GeO6Si2 [C222, orthorhombic], under biaxial strain of -0.8% in the (001) plane by GGA-PBE => longest distance from Ge to its first shell of neighbours 1.742 Å, strain normal to the (001) plane 0.982 %
InLiOTe [Pmm2, orthorhombic], under biaxial strain of +0.8% in the (001) plane by PBEsol+D3 => calculated band gap 0.00 eV
GeSb2SeTe3, freestanding sheet, strained +2% along both in-plane axes by optB88-vdW => energy relative to the unstrained cell 5.831 meV/atom, mean in-plane stress, positive in tension 1.988 N/m
AgNb3PtW3 [Pmmm, orthorhombic] by DFT-LDA => energy of formation 0.09 eV per atom
ZnNi3O4 [R-3m], -1% biaxial strain in the (0001) plane by mBJ => net moment 0.00 μB per atom
antimony tritelluride (Sb2Te3), freestanding sheet, strained +1.5% along both in-plane axes by CHGNet 0.3.0 (machine-learned potential) => energy relative to the unstrained cell 0.962 meV/atom, mean in-plane stress, positive in tension 0.267 N/m
ordered Sc0.5Al0.5N [P4/mmm, tetragonal], under uniaxial strain of +2% in the [100] direction by GGA-PBEsol (remark: doubtful) => lowest optical phonon at the zone centre (negative if imaginary) 166.0 cm⁻¹
Cr2Ge6Mo [C222, orthorhombic], cell parameters taken from MoCr2Si6 by GGA-PBE => mean distance to the nearest neighbour 2.485 Å, mean distance from the Ge site to its 10 nearest neighbours 2.559 Å
ScNbO4 [Cmmm], +1.2% shear strain between [100] and [001] by GGA-PBE => mean electron mass 0.84 electron masses
Co3GeNiSi3 [R3, rhombohedral], pressurized to 7.5 GPa by GGA-PBEsol => volume 10.7 Å³ per atom
ScCu2GaO4 [P2/m] by GGA-PBE => mean distance from the Ga site to its 6 nearest neighbours 2.043 Å
Ga2GeO7Si [Cm, monoclinic] by HSEsol => calculated band gap 4.61 eV
ordered Cd1.5Mg0.5SnO4 [Pm, monoclinic], +2% biaxial (100) strain at constant perpendicular cell length by PW91 (remark: doubtful) => hole mass (harmonic mean over directions) 4.553 m_e
Cl3Li2P3Ta2 [Amm2, orthorhombic] by WC => energy of formation -0.76 eV per atom
HfZrO4 [P-4m2], +1% uniaxial strain along [110] by GGA-PBE => energy relative to the unstrained cell 1.384 meV/atom, uniaxial stress, positive in tension 4.008 GPa
ordered Cd0.25Zn0.75S [P3m1, trigonal], +3% biaxial (0001) strain at constant perpendicular cell length by PBE0@PBE => calculated smallest direct gap 3.208 eV [measured: Cd0.25Zn0.75S (alloy, P63mc): band gap 3.2 eV (film, optical absorption)]
AgLi3 [Fm-3m, cubic], under biaxial strain of +2.4% in the (001) plane by BLYP => lowest optical phonon at the zone centre (negative if imaginary) 157.1 cm⁻¹
CsHINa [P4mm, tetragonal] by HSE06@PBE => calculated band gap 4.01 eV
Si3C2Ge [P3m1] by MACE-MPA-0 (machine-learned potential) => bulk modulus 114 GPa
ordered Sn0.125Si0.875 [Pm, monoclinic], under biaxial strain of +1.5% in the (100) plane by AM05 => lowest optical phonon at the zone centre (negative if imaginary) -34.51 cm⁻¹
Co2MgO3 [Imm2, orthorhombic] by GGA-PBEsol (remark: not the ground state) => net moment 1.00 μB per atom
VSeTe, sheet, +0.5% biaxial strain in its plane by AM05 => ionization potential 5.22 eV
ordered In0.5Ga0.5Te [P4/ncc, tetragonal] by vdW-DF-cx (remark: doubtful: it includes the strain energy of another functional's geometry) => energy of formation -0.32 eV per atom
hafnium germanate (HfGeO4) [Cmmm, orthorhombic], shear strain of +3.6% between the [001] and [100] directions by BLYP (remark: without LO-TO splitting) => top optical phonon 758 cm⁻¹